Cd5SSe3Te (R3m), under 8 GPa | DFT (PBEsol) | mean atomic volume: 25.3 Å^3/atom
Sr3NF3 (Pm-3m) | DFT (PBEsol) | enthalpy of formation: -2.73 eV per atom
Sc2NbZn (P4/mmm) | RPA@r²SCAN | enthalpy of formation: -0.10 eV per atom
ZrF4 (zirconium tetrafluoride) (Fdd2) | HSE06 hybrid DFT | theoretical energy band gap: 8.35 eV
ScAlO3 (scandium aluminate) (R-3) | r2SCAN meta-GGA | Hill shear modulus: 107.1 GPa | VRH Young's modulus: 276.0 GPa | elastic tensor component C11: 385.0 GPa | elastic tensor component C12: 173.4 GPa | elastic tensor component C13: 124.6 GPa [experiment: ScAlO3 (perovskite, Pnma): shear modulus = 140 GPa (isotropic aggregate)]
CuSnBiTe (R3m) | r2SCAN meta-GGA | lowest q = 0 optical phonon frequency ν_opt (minus sign if imaginary): 29.91 cm-1
SrZn2GaSn (Imm2) | r2SCAN meta-GGA (remark: without LO-TO splitting) | ω_max(Γ): 221 cm-1
AgAuSn8 (C222), +2% (100) biaxial strain | DFT (PBEsol) | mean in-plane stress σ∥ (positive = tensile): 1.724 GPa
WAl3 (Pm-3m), same cell size and shape as TiAl3 | SevenNet-l3i5 (machine-learned potential) | lowest q = 0 optical phonon frequency ν_opt (minus sign if imaginary): 136.2 cm-1
ordered Hf0.5Zr0.5Pb2 (P-1) | DFT (PBEsol) | calculated density: 12.39 g/cm^3 | mean distance to the closest neighbouring atom: 3.069 Å | a: 6.115 Å | b-axis length: 6.117 Å | cell parameter along the c axis: 8.156 Å | mean interatomic distance between zirconium and its 12 nearest neighbouring atoms: 3.298 Å
Ca2SF2 (P-3m1), +4.5% shear strain between [0001] and [1-100] | HSE06 hybrid DFT | theoretical smallest valence-to-conduction band gap at the same k-point: 4.735 eV | E_strain: 5.351 meV per atom | shear stress σs: 2.166 GPa
ZnN (F-43m), on the lattice of CoN | HSE06 hybrid DFT (remark: without LO-TO splitting) | ω_max(Γ): 626 cm-1
Be4CdS5 (I-4m2) | r2SCAN meta-GGA (remark: without LO-TO splitting) | ω_max(Γ): 639 cm-1
NbRhCu4 (F-43m) | DFT (PBEsol) | K0: 211 GPa
MgScNO (P4/mmm), under 7.5 GPa | DFT (PBEsol) | mean atomic volume: 10.1 Å^3/atom
MnGeN2 (manganese germanium nitride) (P6_3/mmc) | PET-OMat-S (machine-learned potential) | enthalpy of formation: 0.03 eV per atom
CaIrPtSi2 (I-4m2) | LDA (VWN) | DOS within ~0.2 eV of EF: 0.390 states/eV per atom
CsSnTeS2 (P1) | HSE06 hybrid DFT | mean atomic volume: 37.9 Å^3/atom
ordered Ga0.2Al0.8P (I-4) | BEEF-vdW | hole conductivity effective mass (directional harmonic mean): 0.337 m_0
Pb5SSeTe3 (R3m) | DFT-LDA | mean atomic volume: 29.4 Å^3/atom
SiGe (P3m1), +4.5% biaxial strain in the (0001) plane | DFT (PBEsol) | lowest q = 0 optical phonon frequency ν_opt (minus sign if imaginary): 55.87 cm-1
PtSi2 (Fm-3m) | vdW-DF-cx | DOS within ~0.4 eV of EF: 0.315 states/eV per atom
In4AlP4Sb (Imm2), -0.75% uniaxial strain along [010] | DFT (PBEsol) (remark: without LO-TO splitting) | ω_max(Γ): 388 cm-1
Sn3S5Se (P3m1) | DFT-LDA | DOS within ~0.2 eV of EF: 0.083 states/eV per atom
TlGaSSe (C2/m) | r²SCAN+rVV10 | a: 10.73 Å | b-axis length: 3.901 Å | cell parameter along the c axis: 9.970 Å | calculated density: 6.500 g/cm^3 | mean distance to the closest neighbouring atom: 2.527 Å | lattice angle β of the conventional cell: 109.4 °
CaCu2SiTe4 (I-42m) | HLE16 | electron effective mass m*: 0.89 m_0
KTaO3 (Pm-3m), +2.4% uniaxial strain along [001], other dimensions held | DFT (PBEsol) | lowest q = 0 optical phonon frequency ν_opt (minus sign if imaginary): -199.1 cm-1 | mean high-frequency relative permittivity: 5.512 | isotropically averaged refractive index n(λ → ∞): 2.348 | optical birefringence (extraordinary minus ordinary): 0.018 [experiment: unstrained KTaO3 (Pm-3m): electronic permittivity = 4.592, refractive index = 2.152 (single crystal, refractive index at 1539 nm)]
FeN4 (iron tetranitride) (P-1), -2% (001) biaxial strain | DFT (PBEsol) | theoretical energy band gap: 0.00 eV
K2CaH3F (Immm), -0.5% (001) biaxial strain | HSE06+BSE | lowest direct exciton binding energy: 1.158 eV | energy of the first bright exciton: 3.354 eV | n_BSE(589 nm): 1.878
LiSi2As3 (Imm2) | DFT (PBEsol) | mean atomic volume: 21.3 Å^3/atom
HfReS2Te2 (P3m1) | vdW-DF | mean atomic volume: 25.9 Å^3/atom
Ca2LaC2 (R-3m) | rVV10 | enthalpy of formation: 0.28 eV per atom